1. rhombohedral K4PtPd in R-3m: GGA-PBEsol enthalpy of formation 0.17 eV/atom
2. tetragonal ScAlN2 in P4/mmm: PET-OMat-S (machine-learned potential) enthalpy of formation -1.44 eV/atom
3. TaRuN2 in P-6m2: GGA-PBE lowest zone-centre optic mode frequency (negative when imaginary) -165.4 cm⁻¹
4. SiO2 in Cc: HSE06@PBE calculated bandgap energy 7.53 eV; vs measured: SiO2 (phase not stated): band gap = 9.0 eV (indirect)
5. orthorhombic MgZn2O3 in Cmc2_1, uniaxial strain ε = +0.8% along [010]: GGA-PBE strain-induced change in total energy 0.297 meV atom⁻¹, applied uniaxial stress (σ > 0 for tension) 0.962 GPa
6. monoclinic HfZrCN in Pm, +2% strain along the [010] axis, no transverse cell relaxation: GGA-PBEsol mean nearest-neighbour (NN) spacing 2.281 Å, min. C–1NN distance 2.269 Å, distance from C to its farthest first-shell neighbor 2.331 Å
7. wurtzite MgO in P63mc: GW (G₀W₀@PBE) calculated bandgap energy 5.63 eV; vs measured: MgO (phase not stated): band gap = 7.8 eV (bulk value, approximate)
8. tetragonal MgY2Ge2 in P4/mbm, -1.5% equibiaxial strain in (100): SevenNet-0 (machine-learned potential) average volume per atom 22.4 Å3/atom
9. Bi3SbTe6, 2D form, biaxial in-plane strain ε = +0.5%: GLLB-SC calculated bandgap energy 1.55 eV
10. PbGeCO in R3m: LAK near-Fermi-level density of states (DOS, window half-width ≈ 0.2 eV) 0.066 states/eV per atom
11. gamma-TiH in P4_2/mmc: GGA-PBEsol average volume per atom 9.7 Å3/atom
12. monoclinic NbPt3S6Se2 in P2/m, -2% equibiaxial strain in (100): optB88-vdW mean in-plane stress σ∥ (positive = tensile) -2.780 GPa
13. InTe in Fm-3m, at 4 GPa: DFT-LDA calculated bandgap energy 0.00 eV; vs measured: InTe (tetragonal TlSe-type, I4/mcm) at ambient pressure: band gap = 0.4 eV (77 K, scanning tunnelling spectroscopy)
14. orthorhombic In2GaP3 in Imm2, +1.6% strain along the [010] axis, no transverse cell relaxation: HSE06@PBE calculated bandgap energy 1.47 eV
15. rhombohedral LiScS2 in R-3m: GGA-PBE arithmetic mean of the Voigt and Reuss shear moduli 37.07 GPa, isotropic Young's modulus in the Voigt–Reuss–Hill (VRH) scheme 90.88 GPa, elastic stiffness constant C11 131.7 GPa, elastic stiffness constant C12 32.09 GPa, elastic stiffness constant C13 23.05 GPa
16. WS2, 2D form: GGA-PBEsol work function φ 4.90 eV
17. orthorhombic La2PdCoSi4 in Amm2: PET-OMat-S (machine-learned potential) lowest zone-centre optic mode frequency (negative when imaginary) 48.95 cm⁻¹
18. YSc2N3 in P-3m1: r²SCAN lowest zone-centre optic mode frequency (negative when imaginary) 148.6 cm⁻¹
19. monoclinic SnVOF5 in C2/m: PBE+U average volume per atom 13.8 Å3/atom
20. monoclinic Si6Ge5Sn in Cm: GGA-PBE calculated minimum vertical band gap 0.250 eV
21. hexagonal Cu3Sn in P6_3/mmc, uniaxial strain ε = +1.5% along [1-100]: GGA-PBEsol applied uniaxial stress (σ > 0 for tension) 0.973 GPa
22. orthorhombic Lu2IrCoC2 in Pmmm: MACE-MPA-0 (machine-learned potential) enthalpy of formation -0.48 eV/atom
23. Ru, at 8 gigapascals: PET-OMat-S (machine-learned potential) average volume per atom 13.4 Å3/atom; vs measured: Ru (P63/mmc) at ambient pressure: volume = 13.57 Å³/atom (diffraction)
24. trigonal K2Mg2PSb in P3m1: PET-MAD-S 1.6 (machine-learned potential) arithmetic mean of the Voigt and Reuss shear moduli 12.29 GPa, isotropic Young's modulus in the Voigt–Reuss–Hill (VRH) scheme 31.32 GPa, elastic stiffness constant C11 60.01 GPa, elastic stiffness constant C12 21.82 GPa, elastic stiffness constant C13 5.97 GPa, elastic stiffness constant C33 34.02 GPa
25. monoclinic Y2TaNbO8 in P2: GGA-PBEsol average volume per atom 12.1 Å3/atom
26. GaBN2 in P3m1, -0.8% biaxial strain in the (0001) plane: GGA-PBEsol average volume per atom 8.4 Å3/atom
27. wurtzite GaSb in P6_3mc, -3% equibiaxial strain in (10-10): PET-OMAD-S (machine-learned potential) lowest zone-centre optic mode frequency (negative when imaginary) 33.43 cm⁻¹
28. orthorhombic Al3PAs2 in Imm2: CHGNet 0.3.0 (machine-learned potential) lowest zone-centre optic mode frequency (negative when imaginary) 43.87 cm⁻¹
29. rhombohedral LaAgO2 in R-3m: GGA-PBEsol calculated density 6.096 g/cc, mean nearest-neighbour (NN) spacing 2.117 Å, lattice parameter a 3.803 Å, lattice parameter c 18.19 Å, average Ag-site bond length (2 nearest neighbors) 2.016 Å
30. trigonal CuInS2 in P3m1: GGA-PBE average volume per atom 22.0 Å3/atom; vs measured: CuInS2 (I-42d): volume = 21.04 Å³/atom (diffraction)
31. orthorhombic YAlO3 in Imma, +2% equibiaxial strain in (001): GLLB-SC (remark: doubtful) hole effective mass (harmonic mean over directions) 1.835 mₑ
32. rhombohedral TiCoAl2 in R3m: GGA-PBE ρλ product along [001] 11.01 10⁻¹⁶ Ω m²